DFT results

When Cd5Zn2S4Se3 in R3m is calculated with optPBE-vdW, the calculated widest gap near the Fermi level is 0.547 eV and the calculated gap between filled and empty levels is 0.547 eV. When orthorhombic Ir3RuO8 in Immm, #71 is calculated with r2SCAN meta-GGA, the lattice constant a is 6.324 Å, the lattice constant b is 6.364 Å and the lattice constant c is 6.366 Å. When a neutral vacancy on the indium sublattice (6-fold site) in rhombohedral MnIn4CuSe8 in R3m, #160 (supercell of 28 atoms) is calculated with DFT (PBEsol), the mean outward shift of the defect site's first shell of neighbours is -0.124 Å and the largest shift of a host atom is 0.968 Å. When monoclinic ordered Cr2Mo0.5W0.5S2Se4 in Cm, #8 is calculated with TASK, the net moment is 0.4 μB/atom. We ran PET-OMat-S (machine-learned potential) on tetragonal ordered WRu3Si0.5Ge1.5 in I4mm, #107 and found that its bulk modulus is 244 GPa. We ran LDA (VWN) on a 2D sheet of hexagonal zirconium diselenide in P6_3mc, #186 (thickness of 3 layers) (remark: doubtful: the gap is so narrow that the bands may be inverted) and found that its mean electron mass is 0.36 m_e. When cubic Ir6Y2B in Fm-3m, #225 is calculated with r2SCAN meta-GGA, the density of states within about 0.4 eV of the Fermi level is 0.463 states/eV per atom, the shear modulus (Hill average) is 124.0 GPa, the Young's modulus (Hill average) is 317.1 GPa, the elastic constant C11 is 386.8 GPa, the elastic constant C12 is 164.8 GPa and the elastic constant C44 is 133.5 GPa. We ran HSE06 hybrid DFT on orthorhombic Co6Hf3B3Si2Ge in Fmm2, #42 and found that its density of states within about 0.4 eV of the Fermi level is 0.266 states/eV per atom and its energy of mixing from HfCo2BSi and HfCo2BGe in the I4mm structure is 3.054 meV/atom. When neutral silver on the platinum site in tetragonal Ag5Pt4 in I4/mmm, #139 (supercell of 27 atoms) is calculated with HSE06 hybrid DFT, the density of states within about 0.4 eV of the Fermi level is 0.353 states/eV per atom. We ran HSE06 hybrid DFT on a substitutional selenium impurity at the tellurium site (site 1 of 2) in mitrofanovite Pt3Te4 (substitution level 1/16) (remark: doubtful: it includes the strain energy of another functional's geometry) and found that its substitution energy is 0.2 eV. We ran HSE06 hybrid DFT on a neutral vacancy on the zirconium sublattice (12-fold site) in monoclinic Ni2Zr3Si4 in C2/m, #12 (pure-element reservoirs, 27-atom supercell) (remark: doubtful: it includes the strain energy of another functional's geometry) and found that its defect formation energy is 4.4 eV. We ran r2SCAN+rVV10 on triclinic NbMnCdZnO6 in P1, #1 and found that its net moment is 0.4 μB/atom. We ran r2SCAN meta-GGA on a substitutional chlorine impurity at the bromine site (5-fold site) in orthorhombic MnLi2Br4 in Cmmm, #65 (substitution level 1/16) and found that its lattice constant a is 7.740 Å, its lattice constant b is 11.04 Å, its lattice constant c is 3.857 Å, its mean distance from the doped site to its 5 nearest neighbours is 2.631 Å and its change in volume per atom is -1.121 %. When the (101) surface of Zr2N2O in I4/mmm (3.8 Å film) is calculated with HISS, the ionization energy is 6.1 eV. When a substitutional aluminum impurity at the iron site in trigonal InFe2Ba3O9 in P-3m1, #164 (substitution level 1/4) is calculated with HISS, the density of states within about 0.4 eV of the Fermi level is 0.152 states/eV per atom, the spin polarisation near the Fermi level is 17.34 %, the net spin moment of the cell is 9.001 μB and the largest spin moment on one atom is 3.241 μB. We ran r2SCAN meta-GGA on a substitutional chlorine impurity at the sulfur site (next to 3 In and 1 Rh) in orthorhombic In2RhS4 in Imma, #74 (substitution level 1/16) and found that its density of states within about 0.4 eV of the Fermi level is 0.229 states/eV per atom. When tetragonal Al5Cu2Ni2Co in P4mm, #99 is calculated with r2SCAN meta-GGA, the energy of formation is -0.5 eV/atom. When a neutral vacancy on the carbon sublattice (next to 3 Mo and 3 Ta) in trigonal MoTa3C2 in P3m1, #156 (pure-element reservoirs, 24-atom supercell) is calculated with PET-OMat-S (machine-learned potential), the defect formation energy is 2.1 eV. When rhombohedral CoIr2Ti4 in R-3m, #166 is calculated with MACE-MPA-0 (machine-learned potential), the elastic constant C44 is 55.41 GPa, the Poisson's ratio (Hill average) is 0.349, the longitudinal speed of sound in a polycrystal is 5.012 km/s, the transverse speed of sound in a polycrystal is 2.416 km/s and the elastic Debye temperature is 320.8 K. We ran HSE06 hybrid DFT on monoclinic ordered BaHf0.5Zr0.5Sn2O7 in C2, #5 and found that its energy of formation is -2.4 eV/atom. When rhombohedral AuBa2O2F in R-3m, #166 is calculated with DFT (PBEsol), the elastic constant C44 is 11.14 GPa, the Poisson's ratio (Hill average) is 0.392, the longitudinal speed of sound in a polycrystal is 3.063 km/s, the transverse speed of sound in a polycrystal is 1.290 km/s and the elastic Debye temperature is 155.3 K. We ran HSE06 hybrid DFT on monoclinic In5ZnPd6 in C2/m, #12 (remark: doubtful: it includes the strain energy of another functional's geometry) and found that its energy of formation is -0.7 eV/atom. When a (010) slab of monoclinic CdCu2GeSSe3 in Cm, #8 (d_slab = 4.0 Å) is calculated with r2SCAN+D3(BJ), the electron affinity is 4.0 eV. When tetragonal RhFe4Zr5 in P4/mmm, #123 is calculated with HSE06 hybrid DFT, the net moment is 0.3 μB/atom. We ran DFT-LDA on a (001) slab of monoclinic GaBi3O6 in P2_1/c, #14 (d_slab = 8.1 Å) and found that its electron affinity is 2.9 eV. We ran HSE06 hybrid DFT on Ta2WMo2 in Fmm2 and found that its density of states within about 0.2 eV of the Fermi level is 0.499 states/eV per atom. When a neutral vacancy on the oxygen sublattice (site 4 of 7) in monoclinic Zn5Mg2O7 in Cm, #8 (pure-element reservoirs, 28-atom supercell) is calculated with DFT-LDA (remark: doubtful: it includes the strain energy of another functional's geometry), the defect formation energy is 5.0 eV. When tetragonal gallium arsenide in P4_2/mnm, #136 is calculated with HSEsol, the calculated band gap is 1.2 eV. Experiment gives GaAs (zincblende, F-43m) a band gap of 1.42 eV (300 K, spectroscopic ellipsometry). We ran r2SCAN meta-GGA on a (100) slab of orthorhombic CdPb4S5 in Immm, #71 (d_slab = 4.1 Å) (remark: doubtful: the cells may differ in a second way, such as a distortion that only some of them made, so their differences needn't come from the stated change) and found that its electron affinity is 3.0 eV. When a (110) slab of tetragonal Ni4Pt5 in I4/mmm, #139 (d_slab = 5.7 Å) is calculated with r2SCAN meta-GGA, the work function is 5.3 eV. We ran DFT (PBEsol) on the (10-10) surface of Zr3Ti3SiAs2 in P-62m (6.0 Å film) and found that its density of states within about 0.2 eV of the Fermi level is 1.230 states/eV per atom. When a substitutional nitrogen impurity at the oxygen site (site 6 of 8) in monoclinic ordered Mg0.25Cd0.5Zn0.25O in Cm, #8 (dopant: N, 6.25%) is calculated with r2SCAN+D3(BJ), the net spin moment of the cell is 1 μB and the largest spin moment on one atom is 0.641 μB.